DFT results

orthorhombic NbZr3N4 (#65); WC; density of states N(E) averaged over approximately EF ± 0.2 eV 0.391 states/eV per atom
tetragonal Sr2RuNbO6 (#123), under 1.5 GPa pressure; r2SCAN meta-GGA (remark: doubtful); density of states N(E) averaged over approximately EF ± 0.2 eV 0.144 states/eV per atom; electron spin polarization in an energy window around EF -89.27 %; maximum site-projected spin moment 0.611 μ_B
monoclinic tetratantalum hafnium pentacarbide (HfTa4C5) (#12), sheared by +3% between the [010] and [001] axes; LAK; density of states N(E) averaged over approximately EF ± 0.2 eV 0.256 states/eV per atom; E(ε) − E(0) 8.184 meV atom⁻¹; shear component of the stress tensor 7.563 GPa
L21 Ru2FeSn; DFT-LDA; density of states N(E) averaged over approximately EF ± 0.2 eV 0.834 states/eV per atom; avg. Fermi velocity vF 3.003 10⁵ m/s; electron spin polarization in an energy window around EF 34.95 %; maximum site-projected spin moment 2.975 μ_B [measured: ordered moment = 3.16 μB (for Fe, 15 K, neutron powder diffraction)]
Nb2Se2STe, atomically thin sheet, constrained to the Mo2Se2STe lattice; rSCAN; density of states N(E) averaged over approximately EF ± 0.2 eV 0.782 states/eV per atom
WVS2Se2 (P3m1), +2% biaxial strain in the (0001) plane; DFT-LDA; density of states N(E) averaged over approximately EF ± 0.2 eV 0.440 states/eV per atom; electron spin polarization in an energy window around EF -29.07 %; maximum site-projected spin moment 0.505 μ_B
monoclinic Zr2Ti3N5 (#12); rVV10; density of states N(E) averaged over approximately EF ± 0.2 eV 0.425 states/eV per atom
hexagonal ZnTlGe (#186), constrained to the LiTlGe lattice; DFT (PBE); density of states N(E) averaged over approximately EF ± 0.2 eV 0.414 states/eV per atom
MnNiSbI (P3m1), on the lattice of FeNiSbI; DFT-LDA; density of states N(E) averaged over approximately EF ± 0.2 eV 0.567 states/eV per atom; avg. Fermi velocity vF 3.772 10⁵ m/s; electron spin polarization in an energy window around EF -13.76 %; maximum site-projected spin moment 3.342 μ_B
NaCl-type yttrium monosulfide; PW91; density of states N(E) averaged over approximately EF ± 0.2 eV 0.467 states/eV per atom; avg. Fermi velocity vF 8.560 10⁵ m/s; Hill shear modulus 43.08 GPa; polycrystalline Young's modulus (Hill) 112.2 GPa; elastic stiffness c11 227.8 GPa; elastic stiffness c12 28.39 GPa [measured: shear modulus = 48.88 GPa (NaCl type, polycrystal), Young's modulus = 125.5 GPa (single crystal, isotropic average of ultrasonic single-crystal elastic constants), C11 = 250 GPa, C12 = 20 GPa]
MoReSe4 (P-6m2), at 6 GPa; rev-vdW-DF2; density of states N(E) averaged over approximately EF ± 0.2 eV 0.528 states/eV per atom
rhombohedral TaZrC2 (#166); AM05; density of states N(E) averaged over approximately EF ± 0.2 eV 0.256 states/eV per atom
orthorhombic PtSn4 (#68); r2SCAN meta-GGA; density of states N(E) averaged over approximately EF ± 0.2 eV 0.298 states/eV per atom
tetragonal La6ZnInC2 (#123), constrained to the La6CdInC2 lattice; DFT (PBEsol); density of states N(E) averaged over approximately EF ± 0.2 eV 1.030 states/eV per atom
tetragonal barium iron tantalate (Ba2FeTaO6) (#123); LDA+U; density of states N(E) averaged over approximately EF ± 0.2 eV 0.045 states/eV per atom; electron spin polarization in an energy window around EF 27.90 %; maximum site-projected spin moment 4.139 μ_B
cubic tungsten carbide, -1.5% isotropic strain within the (110) plane; rev-vdW-DF2; density of states N(E) averaged over approximately EF ± 0.2 eV 0.526 states/eV per atom; E(ε) − E(0) 9.338 meV atom⁻¹; direction-averaged in-plane stress σip (positive for tension) -9.980 GPa
monoclinic Hf3IrSi4 (#6); DFT-LDA; density of states N(E) averaged over approximately EF ± 0.2 eV 0.374 states/eV per atom
trigonal Fe3CoMn2 (#156); SCAN; density of states N(E) averaged over approximately EF ± 0.2 eV 1.216 states/eV per atom
orthorhombic RuWCN (#25), constrained to the TaWCN lattice; MS2; density of states N(E) averaged over approximately EF ± 0.2 eV 0.874 states/eV per atom; avg. Fermi velocity vF 2.677 10⁵ m/s
hexagonal SnReSe4 (#187); DFT-LDA; density of states N(E) averaged over approximately EF ± 0.2 eV 0.587 states/eV per atom
AgGaSSe (R3m); optB88-vdW; density of states N(E) averaged over approximately EF ± 0.2 eV 0.910 states/eV per atom; avg. Fermi velocity vF 3.193 10⁵ m/s
hexagonal barium disilicide (BaSi2) (#191); RPBE; density of states N(E) averaged over approximately EF ± 0.2 eV 0.655 states/eV per atom
orthorhombic CaCuOS (#47), under 10 GPa pressure; DFT (PBE) (remark: doubtful); density of states N(E) averaged over approximately EF ± 0.2 eV 0.249 states/eV per atom
hexagonal Co3Au3Sn2 (#187), -1.5% isotropic strain within the (0001) plane; PW91; density of states N(E) averaged over approximately EF ± 0.2 eV 1.068 states/eV per atom; electron spin polarization in an energy window around EF -58.03 %; maximum site-projected spin moment 1.123 μ_B